Relaxed structures from a DFT study of S on N's site in Si2CN4 (Aea2)

They can include metastable forms and reference structures, such as a clean host or a free molecule. Learned potentials proposed many of the starting structures, and made any amorphous part.

A periodic cell (C24N95SSi48, charge -2, atomic moments summing to 0.5 μB), relaxed in r2SCAN with forces of up to 0.14 eV/Å left:
168
Lattice="0 -13.9259 0 0 0 -14.5487 10.9346 -6.963 -7.2743" pbc="T T T"
S 10.789 -19.978 -21.666
N 10.228 -17.093 -21.071
Si 7.624 -18.055 -19.374
Si 10.386 -16.773 -19.399
Si 8.804 -9.747 -19.435
N 10.771 -15.154 -19.103
N 8.465 -8.119 -19.126
C 8.212 -6.94 -19.148
N 7.947 -5.764 -19.094
N 7.553 -10.686 -18.667
N 10.285 -10.164 -18.651
N 8.871 -17.112 -18.637
Si 8.71 -16.743 -16.966
Si 7.687 -11.074 -16.996
Si 4.928 -9.752 -16.97
Si 10.432 -9.8 -16.978
Si 5.919 -4.074 -16.958
C 8.205 -13.909 -16.761
N 8.044 -12.714 -16.756
N 8.373 -15.104 -16.709
N 10.817 -8.174 -16.716
N 5.29 -8.112 -16.7
C 5.418 -6.911 -16.729
N 5.553 -5.712 -16.699
N 7.47 -17.688 -16.228
N 10.227 -17.122 -16.216
N 6.185 -10.695 -16.236
N 3.44 -10.162 -16.232
N 8.916 -10.139 -16.224
N 4.742 -3.07 -16.22
C 0.937 -14.29 -15.104
Si 7.619 -18.069 -14.562
Si 0.543 -11.063 -14.625
Si 6.009 -11.099 -14.57
Si 3.271 -9.797 -14.566
Si 2.223 -4.182 -14.562
N 0.589 -1.54 -14.635
Si 10.381 -16.77 -14.537
Si 4.889 -16.699 -14.543
Si 8.748 -9.785 -14.546
N 10.732 -15.133 -14.282
C 5.457 -13.912 -14.294
C 10.925 -13.943 -14.304
N 5.665 -12.727 -14.336
N 2.926 -8.171 -14.283
N 8.378 -8.156 -14.294
C 2.84 -6.968 -14.326
C 8.176 -6.968 -14.334
N 2.778 -5.767 -14.298
N 7.97 -5.78 -14.318
N 5.287 -15.098 -14.168
N 6.118 -17.693 -13.803
N 8.866 -17.147 -13.804
N 2.033 -10.708 -13.791
N 7.523 -10.749 -13.803
N 4.788 -10.154 -13.8
N 10.256 -10.15 -13.794
N 0.674 -4.041 -13.793
N 3.394 -3.171 -13.779
Si 8.698 -16.779 -12.131
Si 2.181 -11.12 -12.141
Si 7.671 -11.119 -12.127
Si 4.929 -9.802 -12.126
Si 10.42 -9.803 -12.11
Si 0.544 -4.225 -12.108
Si 5.965 -4.15 -12.135
Si 3.243 -2.819 -12.116
N 8.269 -15.152 -11.938
C 8.156 -13.953 -11.923
C 2.72 -13.937 -11.875
N 8.035 -12.753 -11.861
N 2.586 -12.738 -11.875
N 10.783 -8.175 -11.859
C 5.438 -6.977 -11.898
C 10.931 -6.977 -11.88
N 5.572 -5.78 -11.898
N 2.876 -15.129 -11.783
N 5.304 -8.175 -11.837
C 0.006 -7.001 -11.775
N 0.179 -5.814 -11.637
N 7.484 -17.748 -11.373
N 10.219 -17.106 -11.387
N 0.673 -10.769 -11.364
N 6.154 -10.76 -11.371
N 3.413 -10.162 -11.371
N 8.892 -10.159 -11.384
N 2.055 -3.82 -11.362
N 4.766 -3.18 -11.365
Si 7.635 -18.132 -9.694
Si 4.93 -16.75 -9.693
Si 10.329 -16.7 -9.714
Si 0.523 -11.116 -9.69
Si 6.004 -11.11 -9.689
Si 3.26 -9.797 -9.699
Si 8.782 -9.839 -9.692
Si 2.213 -4.155 -9.687
N 10.336 -15.024 -9.528
C 5.476 -13.933 -9.453
C 10.843 -13.93 -9.535
C 8.221 -7.021 -9.464
N 7.911 -5.855 -9.483
C 0.025 -0.015 -9.457
N 5.318 -15.128 -9.42
N 0.17 -12.744 -9.402
N 5.635 -12.739 -9.424
N 2.9 -8.164 -9.441
N 8.508 -8.191 -9.405
C 2.755 -6.967 -9.446
N 2.615 -5.771 -9.386
N 10.233 -10.347 -8.964
N 6.127 -17.732 -8.937
N 8.853 -17.183 -8.939
N 2.034 -10.74 -8.933
N 7.509 -10.739 -8.948
N 4.774 -10.151 -8.941
N 0.7 -3.807 -8.934
N 3.414 -3.168 -8.941
Si 8.712 -16.755 -7.275
Si 2.2 -11.091 -7.252
Si 7.734 -11.065 -7.269
Si 4.944 -9.775 -7.266
Si 10.578 -9.826 -7.328
Si 0.543 -4.156 -7.255
Si 3.255 -2.807 -7.266
Si 5.974 -4.123 -7.25
N 8.312 -15.113 -7.056
C 8.209 -13.91 -7.056
N 2.867 -15.108 -7.032
C 2.722 -13.912 -7.043
N 2.577 -12.717 -7.006
N 8.1 -12.706 -6.998
N 5.29 -8.137 -7.038
C 5.444 -6.941 -7.032
N 0.18 -5.79 -6.995
N 5.591 -5.747 -6.97
N 8.971 -10.076 -6.562
N 7.485 -17.694 -6.501
N 0.683 -10.742 -6.507
N 6.2 -10.704 -6.527
N 3.429 -10.132 -6.508
N 2.054 -3.785 -6.514
N 4.762 -3.147 -6.504
Si 4.901 -16.673 -4.821
Si 0.535 -11.117 -4.82
Si 6.027 -11.047 -4.848
Si 3.246 -9.784 -4.816
Si 2.249 -4.105 -4.821
N 5.36 -15.057 -4.651
C 5.489 -13.861 -4.625
N 0.117 -12.741 -4.599
N 5.65 -12.666 -4.567
N 2.834 -8.149 -4.578
C 2.766 -6.94 -4.616
N 2.701 -5.734 -4.61
N 6.116 -17.661 -4.087
N 2.057 -10.793 -4.082
N 4.799 -10.081 -4.109
N 0.7 -3.828 -4.117
N 3.389 -3.057 -4.07
Si 2.171 -11.199 -2.357
Si 0.597 -4.208 -2.437
Si 3.158 -2.594 -2.354
N 0.396 -5.871 -2.224
N 2.749 -14.986 -2.044
N 2.263 -12.713 -1.817
N 0.711 -10.472 -1.681
N 2.086 -3.835 -1.687
C 2.02 -13.992 -1.52

A periodic cell (C12N47SSi24, charge -3), relaxed in r2SCAN with forces of up to 0.28 eV/Å left:
84
Lattice="10.9346 0 0 5.4673 -6.963 -7.2743 5.4673 6.963 -7.2743" pbc="T T T"
C 16.381 -0.008 -14.36
C 11.9 -0.299 -13.37
C 12.978 -0.083 -12.443
N 13.727 -1.123 -11.985
N 13.313 1.14 -11.937
N 19.375 -1.17 -11.796
C 19.083 -0.002 -11.844
N 18.758 1.159 -11.816
Si 7.641 -4.131 -9.71
Si 13.158 -4.114 -9.723
Si 10.414 -2.818 -9.719
Si 15.855 -2.761 -9.729
Si 11.492 2.852 -9.736
Si 16.885 2.886 -9.686
Si 8.717 4.116 -9.7
Si 14.22 4.166 -9.696
N 10.739 -1.176 -9.467
C 10.944 0.015 -9.534
C 16.351 0.058 -9.49
N 11.114 1.208 -9.506
N 16.447 1.259 -9.482
N 16.284 -1.148 -9.408
N 17.067 -3.755 -8.962
N 8.897 -3.196 -8.964
N 14.347 -3.122 -8.957
N 7.494 3.16 -8.963
N 10.236 3.766 -8.959
N 11.64 -3.76 -8.949
N 12.986 3.22 -8.935
N 15.734 3.896 -8.908
Si 11.479 -4.151 -7.284
Si 8.736 -2.847 -7.284
Si 14.178 -2.764 -7.287
Si 7.657 2.766 -7.283
Si 13.173 2.898 -7.261
Si 10.36 4.122 -7.281
Si 5.976 -4.123 -7.247
N 8.22 1.167 -7.203
Si 16.07 4.243 -7.159
N 11.132 -5.784 -7.059
N 13.673 -1.157 -7.056
C 8.313 -0.026 -7.126
C 13.612 0.05 -7.051
N 10.721 5.768 -7.085
N 8.438 -1.217 -7
N 13.529 1.252 -6.976
N 7.496 -3.73 -6.553
N 15.704 -3.037 -6.559
N 6.1 2.833 -6.558
N 5.999 5.461 -6.59
S 5.256 -5.94 -6.47
N 12.988 -3.781 -6.525
N 10.253 -3.203 -6.533
N 11.632 3.222 -6.527
N 8.879 3.718 -6.544
N 14.398 3.861 -6.536
Si 7.64 -4.255 -4.872
Si 4.902 -2.789 -4.859
Si 10.357 -2.815 -4.855
Si 14.243 4.163 -4.864
Si 8.64 4.306 -4.897
Si 13.1 -4.151 -4.844
Si 6.032 2.763 -4.844
Si 11.435 2.884 -4.85
N 10.696 -1.152 -4.666
C 10.892 0.039 -4.659
N 5.05 -1.125 -4.617
N 11.089 1.231 -4.606
C 5.396 0.021 -4.502
N 5.717 1.168 -4.313
N 11.613 -3.709 -4.092
N 6.169 -3.621 -4.086
N 3.408 -3.231 -4.099
N 8.876 -3.2 -4.094
N 7.537 3.148 -4.116
N 12.976 3.214 -4.114
N 4.786 3.727 -4.095
N 10.215 3.849 -4.124
N 2.891 -1.201 -2.216
N 8.306 -1.162 -2.227
C 2.696 -0.01 -2.217
C 8.209 0.038 -2.191
N 2.512 1.184 -2.199
N 8.098 1.238 -2.108

A periodic cell (C12N47SSi24, charge -3), relaxed in r2SCAN with forces of up to 0.22 eV/Å left:
84
Lattice="10.9346 0 0 5.4673 -6.963 -7.2743 5.4673 6.963 -7.2743" pbc="T T T"
C 16.378 0.111 -14.28
C 19.311 -0.11 -12.785
N 19.076 1.088 -12.324
N 19.153 -1.212 -12.07
N 13.776 -1.154 -11.752
C 13.719 0.058 -11.81
N 13.687 1.269 -11.782
Si 7.733 -4.08 -9.686
Si 10.45 -2.78 -9.709
Si 15.908 -2.837 -9.657
Si 17 2.786 -9.71
Si 11.478 2.881 -9.703
Si 8.757 4.17 -9.735
Si 13.192 -4.344 -9.561
Si 14.225 4.278 -9.624
C 10.932 0.055 -9.524
N 10.988 1.261 -9.531
N 10.883 -1.151 -9.448
N 16.213 -1.191 -9.407
C 16.514 -0.028 -9.431
N 16.808 1.14 -9.37
N 11.635 -3.782 -8.954
N 14.39 -3.202 -8.954
N 15.738 3.668 -8.956
N 17.166 -3.75 -8.922
N 8.938 -3.09 -8.924
N 12.987 3.184 -8.937
N 7.544 3.255 -8.929
N 10.263 3.856 -8.928
Si 11.494 -4.054 -7.265
Si 14.275 -2.835 -7.283
Si 8.797 -2.694 -7.25
Si 13.038 2.675 -7.291
Si 15.72 3.983 -7.27
Si 6.113 -4.208 -7.226
N 12.956 0.975 -7.205
Si 7.685 2.962 -7.245
Si 10.412 4.238 -7.246
N 8.484 -1.033 -7.071
C 13.527 -0.09 -7.143
N 14.081 -1.155 -7.047
C 8.27 0.151 -7.039
N 15.21 5.528 -6.957
N 10.791 5.871 -7.033
C 14.393 6.489 -7.007
S 5.961 -6.162 -6.878
N 11.007 -5.654 -6.923
N 8.063 1.336 -6.95
N 7.591 -3.602 -6.465
N 12.967 -3.615 -6.517
N 15.773 -3.201 -6.527
N 10.305 -3.053 -6.497
N 11.598 3.237 -6.498
N 6.193 3.338 -6.479
N 8.895 3.915 -6.471
N 14.387 3.244 -6.441
Si 13.224 -4.296 -4.935
Si 4.966 -2.843 -4.863
Si 14.195 4.157 -4.933
Si 7.763 -4.062 -4.818
Si 10.495 -2.798 -4.796
Si 6.025 2.85 -4.816
Si 11.481 2.865 -4.815
Si 8.716 4.171 -4.757
C 5.447 0.007 -4.655
N 5.622 1.202 -4.689
N 5.248 -1.181 -4.586
C 11.011 0.023 -4.561
N 11.071 1.229 -4.572
N 10.967 -1.184 -4.507
N 11.692 -3.861 -4.116
N 6.233 -3.712 -4.083
N 3.475 -3.281 -4.096
N 8.959 -3.075 -4.051
N 12.992 3.199 -4.077
N 4.787 3.806 -4.092
N 10.262 3.825 -4.07
N 7.558 3.089 -4.029
N 2.912 -1.148 -2.29
C 2.822 0.058 -2.267
N 2.759 1.261 -2.221
N 8.407 -1.082 -2.09
N 8.036 1.169 -1.537
C 8.397 -0.068 -1.252

A periodic cell (C12N47SSi24, charge -3), relaxed in r2SCAN with forces of up to 0.45 eV/Å left:
84
Lattice="10.9346 0 0 5.4673 -6.963 -7.2743 5.4673 6.963 -7.2743" pbc="T T T"
C 16.332 0.067 -14.321
N 19.384 -1.132 -11.943
C 19.04 0.019 -11.939
N 18.646 1.154 -11.869
C 13.608 0.005 -11.824
N 13.463 1.204 -11.812
N 13.783 -1.191 -11.728
Si 8.713 4.306 -9.766
Si 7.762 -4.23 -9.737
Si 13.122 -4.147 -9.674
Si 15.91 -2.869 -9.684
Si 10.382 -2.768 -9.715
Si 16.967 2.818 -9.723
Si 11.412 2.913 -9.713
Si 14.201 4.142 -9.69
N 16.277 -1.217 -9.477
C 16.495 -0.032 -9.501
C 10.902 0.07 -9.489
N 16.724 1.154 -9.478
N 11.1 1.26 -9.474
N 10.708 -1.119 -9.431
N 17.132 -3.831 -8.95
N 11.625 -3.69 -8.935
N 14.368 -3.179 -8.946
N 8.875 -3.111 -8.945
N 7.49 3.289 -8.939
N 12.929 3.256 -8.941
N 15.663 3.62 -8.942
N 10.194 3.825 -8.922
Si 11.454 -4.076 -7.276
Si 8.688 -2.81 -7.275
Si 14.202 -2.737 -7.278
Si 7.666 2.797 -7.286
Si 13.094 2.891 -7.273
Si 15.932 3.901 -7.265
Si 10.326 4.204 -7.265
Si 5.88 -4.098 -7.221
N 13.594 -1.143 -7.179
N 8.286 1.217 -7.212
C 8.28 0.014 -7.101
C 13.539 0.058 -7.116
N 5.811 5.373 -7.149
C 6.618 6.252 -7.067
N 11.061 -5.708 -7.046
N 8.313 -1.183 -6.956
N 13.451 1.26 -7.023
N 10.686 5.837 -6.975
S 15.857 -5.78 -6.654
N 15.751 -2.806 -6.553
N 7.479 -3.776 -6.528
N 12.972 -3.726 -6.531
N 10.222 -3.133 -6.52
N 6.117 2.838 -6.484
N 11.587 3.267 -6.523
N 8.824 3.814 -6.488
N 14.371 3.8 -6.535
Si 7.605 -4.122 -4.854
Si 13.117 -4.142 -4.869
Si 14.229 4.187 -4.855
Si 10.367 -2.781 -4.844
Si 4.893 -2.631 -4.809
Si 11.468 2.887 -4.847
Si 8.663 4.139 -4.804
Si 5.909 2.599 -4.732
N 10.694 -1.137 -4.601
C 10.933 0.046 -4.635
N 11.156 1.23 -4.639
N 5.139 -1.098 -4.31
N 5.384 1.186 -4.158
N 6.136 -3.669 -4.093
N 11.601 -3.724 -4.109
N 3.416 -3.28 -4.112
N 8.862 -3.169 -4.096
N 7.484 3.109 -4.083
N 12.951 3.303 -4.114
N 10.205 3.779 -4.091
N 4.813 3.88 -4.128
C 4.771 0.064 -3.853
C 3.479 0.102 -2.85
N 3.017 1.287 -2.55
N 2.971 -1.038 -2.421
N 8.519 -1.168 -2.121
C 8.233 0.006 -2.135
N 7.952 1.177 -2.094

A periodic cell (C24N95SSi48, charge -3), relaxed in r2SCAN:
168
Lattice="0 -13.9259 0 0 0 -14.5487 10.9346 -6.963 -7.2743" pbc="T T T"
S 10.432 -19.727 -21.119
N 10.316 -16.795 -21.119
Si 7.646 -18.09 -19.386
Si 10.403 -16.733 -19.408
Si 8.72 -9.803 -19.4
N 8.396 -8.164 -19.136
C 8.116 -6.987 -19.129
C 10.916 -13.951 -18.953
N 7.805 -5.825 -19.047
N 10.711 -15.134 -18.911
N 7.501 -10.782 -18.657
N 10.258 -10.165 -18.67
N 6.162 -17.621 -18.643
N 8.911 -17.175 -18.647
Si 8.732 -16.754 -16.989
Si 7.639 -11.118 -16.985
Si 10.397 -9.79 -16.995
Si 4.912 -9.739 -16.971
Si 5.978 -4.092 -16.984
C 10.925 -6.961 -16.769
N 8.371 -15.121 -16.74
C 8.175 -13.931 -16.742
N 8.004 -12.74 -16.66
N 10.754 -8.155 -16.741
C 5.462 -6.922 -16.722
N 5.634 -5.73 -16.728
N 5.295 -8.114 -16.642
N 7.509 -17.694 -16.217
N 10.239 -17.111 -16.213
N 6.153 -10.695 -16.216
N 8.889 -10.161 -16.235
N 3.403 -10.074 -16.214
N 4.769 -3.167 -16.197
Si 5.978 -11.091 -14.559
Si 8.724 -9.789 -14.562
Si 2.253 -4.161 -14.589
Si 7.655 -18.056 -14.549
Si 10.397 -16.751 -14.541
Si 4.916 -16.724 -14.543
Si 0.455 -11.137 -14.51
Si 3.229 -9.784 -14.546
N 2.815 -5.758 -14.46
N 0.324 -1.565 -14.472
C 1.175 -14.656 -14.396
C 2.829 -6.961 -14.353
N 10.76 -15.115 -14.29
C 5.452 -13.914 -14.3
C 10.923 -13.92 -14.327
N 5.638 -12.723 -14.291
N 8.353 -8.154 -14.317
C 8.189 -6.959 -14.332
N 8.027 -5.765 -14.288
N 5.304 -15.108 -14.222
N 2.867 -8.157 -14.186
N 6.148 -17.696 -13.786
N 8.885 -17.11 -13.783
N 2.034 -10.768 -13.798
N 7.501 -10.739 -13.796
N 4.764 -10.137 -13.791
N 10.235 -10.141 -13.798
N 0.696 -4.073 -13.791
N 3.409 -3.166 -13.769
Si 8.745 -16.77 -12.097
Si 2.184 -11.13 -12.136
Si 7.656 -11.115 -12.124
Si 4.92 -9.796 -12.119
Si 10.395 -9.792 -12.114
Si 0.547 -4.223 -12.087
Si 6.005 -4.148 -12.116
Si 3.268 -2.813 -12.1
C 8.202 -13.943 -11.885
N 8.027 -12.748 -11.872
N 10.736 -8.164 -11.855
C 5.469 -6.976 -11.884
N 5.635 -5.782 -11.878
N 8.377 -15.134 -11.842
C 2.745 -13.935 -11.834
N 2.596 -12.74 -11.811
N 5.304 -8.17 -11.829
N 2.926 -15.126 -11.742
N 0.184 -5.799 -11.618
N 7.517 -17.728 -11.355
N 10.25 -17.151 -11.365
N 6.146 -10.757 -11.365
N 0.705 -10.707 -11.359
N 3.416 -10.16 -11.365
N 8.875 -10.159 -11.367
N 2.059 -3.801 -11.359
N 4.787 -3.197 -11.356
Si 7.693 -18.105 -9.674
Si 4.956 -16.756 -9.682
Si 10.485 -16.847 -9.677
Si 0.53 -11.096 -9.703
Si 5.986 -11.101 -9.682
Si 3.26 -9.79 -9.695
Si 8.751 -9.837 -9.675
Si 2.213 -4.138 -9.68
N 10.843 -15.194 -9.457
C 5.468 -13.927 -9.459
N 0.159 -12.731 -9.45
N 7.973 -5.836 -9.476
N 5.31 -15.121 -9.447
N 5.627 -12.732 -9.423
N 2.886 -8.156 -9.448
N 8.519 -8.186 -9.38
C 2.735 -6.96 -9.45
C 8.258 -7.007 -9.441
N 2.585 -5.765 -9.392
N 10.217 -10.363 -8.951
N 0.692 -3.768 -8.95
N 6.181 -17.705 -8.925
N 8.938 -17.164 -8.942
N 2.041 -10.745 -8.939
N 7.483 -10.731 -8.92
N 4.772 -10.135 -8.932
N 3.44 -3.184 -8.936
Si 8.751 -16.72 -7.278
Si 2.211 -11.09 -7.26
Si 10.462 -10.013 -7.291
Si 0.532 -4.129 -7.276
Si 3.285 -2.801 -7.258
N 8.162 -15.13 -7.176
Si 7.641 -11.116 -7.236
Si 4.953 -9.785 -7.239
Si 6.007 -4.103 -7.232
N 2.836 -15.108 -7.062
C 8.117 -13.93 -7.105
C 2.728 -13.909 -7.046
N 2.596 -12.711 -6.998
N 8.08 -12.726 -7.012
N 5.349 -8.145 -7.025
C 5.477 -6.942 -7.033
N 0.147 -5.762 -7.035
N 5.596 -5.741 -6.998
N 7.542 -17.713 -6.51
N 6.131 -10.788 -6.479
N 0.685 -10.746 -6.527
N 8.914 -10.156 -6.532
N 3.421 -10.113 -6.523
N 2.046 -3.772 -6.541
N 4.8 -3.108 -6.507
Si 2.213 -4.142 -4.863
Si 4.924 -16.588 -4.798
Si 5.908 -11.237 -4.765
Si 0.562 -11.111 -4.842
Si 3.269 -9.771 -4.833
C 2.675 -6.969 -4.662
N 2.494 -5.782 -4.661
N 0.208 -12.753 -4.624
N 2.835 -8.158 -4.617
C 0.017 -0.014 -4.618
N 5.185 -15.006 -4.487
N 5.427 -12.717 -4.327
N 2.035 -10.705 -4.104
N 4.804 -10.014 -4.112
N 0.681 -3.801 -4.12
N 3.432 -3.256 -4.112
C 4.839 -13.847 -3.988
C 3.596 -13.82 -2.892
N 3.159 -12.638 -2.554
Si 2.34 -11.242 -2.45
Si 3.294 -2.651 -2.487
N 3.114 -14.953 -2.433
Si 0.605 -4.196 -2.448
C 0.152 -7.05 -2.219
N 0.408 -5.867 -2.209
N 0.756 -10.875 -1.681
N 2.058 -3.668 -1.68

A periodic cell (C12N47SSi24, charge -2, atomic moments summing to 0.5 μB), relaxed in r2SCAN with forces of up to 0.25 eV/Å left:
84
Lattice="10.9346 0 0 5.4673 -6.963 -7.2743 5.4673 6.963 -7.2743" pbc="T T T"
C 16.371 0.003 -14.359
C 11.846 -0.333 -13.478
C 12.965 -0.11 -12.481
N 13.629 -1.166 -12.031
N 13.267 1.104 -12.031
C 19.08 0.002 -11.865
N 19.385 -1.164 -11.813
N 18.751 1.161 -11.844
Si 7.64 -4.133 -9.727
Si 13.157 -4.129 -9.727
Si 10.414 -2.824 -9.735
Si 15.849 -2.759 -9.746
Si 11.48 2.844 -9.736
Si 16.891 2.881 -9.711
Si 8.712 4.12 -9.718
Si 14.211 4.154 -9.721
N 10.744 -1.182 -9.481
C 10.942 0.009 -9.527
C 16.345 0.059 -9.511
N 11.113 1.203 -9.495
N 16.442 1.26 -9.509
N 16.267 -1.145 -9.434
N 11.636 -3.77 -8.967
N 17.063 -3.751 -8.979
N 8.895 -3.199 -8.984
N 14.343 -3.121 -8.973
N 7.491 3.162 -8.974
N 12.984 3.209 -8.952
N 10.234 3.777 -8.975
N 15.732 3.886 -8.928
Si 5.978 -4.087 -7.272
Si 11.473 -4.145 -7.298
Si 8.735 -2.841 -7.307
Si 14.171 -2.756 -7.301
Si 7.67 2.757 -7.301
Si 13.171 2.893 -7.276
Si 10.367 4.134 -7.297
N 8.247 1.172 -7.196
Si 16.035 4.193 -7.198
N 11.102 -5.77 -7.054
N 13.674 -1.151 -7.063
C 8.303 -0.026 -7.138
C 13.618 0.056 -7.055
N 10.72 5.777 -7.08
N 8.383 -1.222 -7.03
N 13.545 1.258 -6.981
N 5.955 5.47 -6.654
S 5.217 -5.943 -6.626
N 7.5 -3.74 -6.57
N 10.251 -3.183 -6.553
N 15.704 -3.029 -6.571
N 6.111 2.851 -6.57
N 8.878 3.731 -6.563
N 12.986 -3.778 -6.543
N 11.633 3.225 -6.544
N 14.399 3.867 -6.548
Si 7.624 -4.262 -4.899
Si 13.095 -4.148 -4.864
Si 4.902 -2.803 -4.864
Si 10.35 -2.809 -4.873
Si 6.027 2.747 -4.854
Si 11.429 2.882 -4.869
Si 14.233 4.166 -4.869
Si 8.63 4.266 -4.915
N 10.647 -1.143 -4.661
C 10.865 0.044 -4.663
N 5.082 -1.153 -4.578
N 11.079 1.233 -4.617
C 5.403 0.002 -4.501
N 5.7 1.159 -4.344
N 6.158 -3.676 -4.105
N 11.611 -3.698 -4.111
N 3.407 -3.239 -4.114
N 8.873 -3.247 -4.114
N 7.535 3.134 -4.125
N 12.968 3.218 -4.128
N 4.791 3.736 -4.122
N 10.206 3.862 -4.147
N 8.306 -1.174 -2.274
N 2.868 -1.203 -2.235
C 2.685 -0.011 -2.241
C 8.207 0.025 -2.216
N 2.506 1.183 -2.215
N 8.093 1.224 -2.11

A periodic cell (C12N47SSi24, charge -1), relaxed in HSE06:
84
Lattice="10.9346 0 0 5.4673 -6.963 -7.2743 5.4673 6.963 -7.2743" pbc="T T T"
C 16.389 0.035 -14.259
N 13.736 -1.206 -11.881
N 19.283 -1.145 -11.85
C 13.608 -0.013 -11.888
C 19.163 0.052 -11.89
N 19.042 1.247 -11.884
N 13.478 1.181 -11.847
Si 13.12 -4.184 -9.674
Si 10.401 -2.799 -9.676
Si 15.809 -2.764 -9.706
Si 16.979 2.771 -9.704
Si 11.393 2.87 -9.66
Si 14.196 4.098 -9.687
Si 7.644 -4.199 -9.643
Si 8.643 4.343 -9.624
N 15.873 -1.091 -9.516
C 16.349 0.006 -9.525
N 16.815 1.106 -9.493
N 10.752 -1.155 -9.411
C 10.883 0.04 -9.424
N 11.012 1.234 -9.384
N 15.648 3.558 -8.952
N 11.623 -3.765 -8.924
N 17.111 -3.534 -8.942
N 8.906 -3.212 -8.935
N 14.341 -3.232 -8.924
N 7.529 3.161 -8.942
N 12.926 3.218 -8.93
N 10.211 3.889 -8.928
N 5.959 5.44 -7.631
Si 6.005 -4.055 -7.32
Si 8.725 -2.829 -7.272
Si 14.19 -2.791 -7.266
Si 7.687 2.797 -7.274
Si 13.157 2.881 -7.257
Si 15.971 4.064 -7.334
Si 11.466 -4.116 -7.246
Si 10.388 4.193 -7.248
S 5.356 -6.058 -7.087
N 13.845 -1.139 -7.068
C 8.229 -0.009 -7.052
C 13.69 0.052 -7.059
N 11.133 -5.748 -6.983
N 8.335 -1.203 -7.039
N 8.129 1.184 -7.011
N 13.535 1.243 -7.01
N 10.722 5.818 -6.916
N 7.496 -3.761 -6.498
N 12.967 -3.72 -6.492
N 10.234 -3.166 -6.502
N 15.689 -3.163 -6.493
N 6.16 3.062 -6.486
N 11.64 3.24 -6.504
N 8.883 3.777 -6.506
N 14.411 3.865 -6.533
Si 7.627 -4.148 -4.83
Si 13.155 -4.08 -4.815
Si 4.911 -2.784 -4.815
Si 10.385 -2.807 -4.827
Si 5.981 2.798 -4.805
Si 11.482 2.842 -4.833
Si 8.706 4.134 -4.84
Si 14.209 4.182 -4.834
N 5.393 -1.174 -4.636
N 10.729 -1.168 -4.577
C 5.456 0.018 -4.551
C 10.92 0.018 -4.617
N 11.095 1.204 -4.62
N 5.541 1.211 -4.433
N 6.115 -3.779 -4.071
N 11.615 -3.773 -4.092
N 8.862 -3.186 -4.095
N 3.388 -3.063 -4.053
N 7.511 3.146 -4.076
N 13.004 3.172 -4.082
N 4.798 3.842 -4.09
N 10.232 3.796 -4.097
C 8.237 -0.038 -2.16
N 7.955 1.128 -2.168
N 8.521 -1.205 -2.111
N 2.778 -1.052 -2.055
N 2.247 1.208 -1.873
C 2.089 -0.049 -1.598
C 0.888 -0.372 -0.599

A periodic cell (C12N47SSi24, charge -2, net moment 1 μB), relaxed in HSE06 with forces of up to 0.12 eV/Å left:
84
Lattice="10.9346 0 0 5.4673 -6.963 -7.2743 5.4673 6.963 -7.2743" pbc="T T T"
C 16.391 0.023 -14.266
N 13.761 -1.201 -11.879
C 13.61 -0.012 -11.902
C 19.166 0.051 -11.884
N 13.469 1.181 -11.86
N 19.03 1.244 -11.878
N 19.293 -1.145 -11.837
Si 13.124 -4.175 -9.68
Si 10.396 -2.808 -9.684
Si 15.815 -2.753 -9.711
Si 16.97 2.791 -9.696
Si 11.396 2.874 -9.66
Si 14.204 4.099 -9.683
Si 7.637 -4.223 -9.638
N 15.849 -1.074 -9.552
Si 8.624 4.37 -9.614
C 16.324 0.024 -9.537
N 16.785 1.124 -9.486
N 10.763 -1.16 -9.428
C 10.897 0.034 -9.438
N 11.033 1.228 -9.396
N 11.626 -3.764 -8.928
N 17.124 -3.487 -8.942
N 8.904 -3.203 -8.945
N 14.341 -3.219 -8.931
N 7.528 3.149 -8.946
N 12.933 3.213 -8.929
N 15.657 3.593 -8.948
N 10.209 3.883 -8.931
N 6.015 5.446 -7.412
Si 6.003 -4.066 -7.335
Si 11.47 -4.125 -7.252
Si 8.728 -2.838 -7.281
Si 14.191 -2.793 -7.268
Si 7.67 2.79 -7.277
Si 13.168 2.892 -7.252
Si 16.013 4.123 -7.315
Si 10.376 4.182 -7.254
S 16.264 -6.039 -7.144
N 13.826 -1.141 -7.074
C 8.26 -0.013 -7.06
C 13.683 0.052 -7.06
N 11.161 -5.765 -6.998
N 8.369 -1.207 -7.026
N 8.166 1.179 -7.042
N 13.536 1.244 -7.01
N 10.709 5.81 -6.912
N 7.494 -3.748 -6.5
N 12.968 -3.724 -6.494
N 10.235 -3.187 -6.505
N 15.689 -3.152 -6.497
N 6.132 2.974 -6.501
N 11.639 3.238 -6.507
N 8.877 3.761 -6.506
N 14.414 3.868 -6.532
Si 7.624 -4.146 -4.839
Si 13.158 -4.078 -4.812
Si 4.907 -2.791 -4.817
Si 10.385 -2.816 -4.831
Si 5.98 2.781 -4.815
Si 11.484 2.843 -4.833
Si 8.705 4.134 -4.849
Si 14.21 4.176 -4.84
N 5.381 -1.176 -4.636
N 10.727 -1.173 -4.604
C 10.919 0.013 -4.63
N 11.09 1.2 -4.635
C 5.46 0.012 -4.519
N 5.569 1.199 -4.369
N 6.119 -3.776 -4.069
N 11.616 -3.774 -4.093
N 8.865 -3.191 -4.095
N 3.389 -3.065 -4.051
N 7.506 3.158 -4.08
N 13.004 3.171 -4.087
N 4.798 3.826 -4.096
N 10.228 3.792 -4.101
C 8.233 -0.031 -2.175
N 7.974 1.141 -2.185
N 8.481 -1.204 -2.131
N 2.743 -1.056 -2.043
N 2.237 1.215 -1.852
C 2.006 -0.06 -1.542
C 0.918 -0.349 -0.593
